Calculated properties

formula & space group & case & functional & volume [Å³ per atom] & experimental value \\
\hline
ordered In$_{0.5}$Al$_{0.5}$As$_{0.5}$Sb$_{0.5}$ & P$\bar{4}$m2, tetragonal & - & MACE-MPA-0 (machine-learned potential) & 29.4 & - \\
ordered Mg$_{0.5}$Zn$_{0.5}$O & R$\bar{3}$m, rhombohedral & -1.5% (0001) biaxial strain & DFT (LDA) & 9.0 & - \\
ordered W$_{0.25}$Mo$_{0.75}$N & P6$_{3}$mc, hexagonal & under 7.5 GPa & DFT (PBEsol) & 9.7 & - \\
barium lead zirconium oxide (BaPbZr$_{2}$O$_{6}$) & Pmm2, orthorhombic & - & DFT (PBEsol) & 14.5 & - \\
lead mercury selenide (Pb$_{2}$HgSe$_{3}$) & P$\bar{3}$m1, trigonal & under 3 GPa & MACE-MPA-0 (machine-learned potential) & 26.5 & - \\
Hf$_{3}$Ta$_{3}$C$_{4}$Ge$_{2}$ & P3m1, trigonal & - & rev-vdW-DF2 & 17.2 & - \\
niobium ruthenium iridium oxide (NbRu$_{2}$IrO$_{8}$) & Imm2, orthorhombic & under 10 GPa & DFT (r2SCAN) & 10.5 & - \\
SnGeN2 & R3m & - & DFT (PBEsol) & 16.5 & - \\
ZrSF$_{2}$ & P4/mmm, tetragonal & - & r2SCAN+SOC & 21.3 & - \\
ordered ZnSn$_{0.5}$Ge$_{0.5}$O$_{3}$ & R3, rhombohedral & +1.5% (0001) biaxial strain & rigid-ion Morse (force field) & 10.4 & - \\
FePI & Pmn2$_{1}$, orthorhombic & uniaxial [010] strain of -1% & DFT (PBEsol) & 17.6 & - \\
ordered Hf$_{0.75}$Ti$_{0.25}$N & Cmmm, orthorhombic & - & DFT (r2SCAN) & 11.1 & - \\
Ge$_{2}$HfSi$_{2}$W & C2 & - & PET-OMat-S (machine-learned potential) & 15.7 & - \\
monoclinic Nb$_{6}$C$_{5}$ & - & - & DFT (PBEsol) & 11.9 & volume = 12.00 Å³/atom (diffraction) \\
Co4GeSi3 & R3 & - & GFN1-xTB (tight binding) & 11.6 & - \\
Pt5PdGe2Si & Amm2 & +1.6% biaxial strain in the (001) plane & MACE-MPA-0 (machine-learned potential) & 15.5 & - \\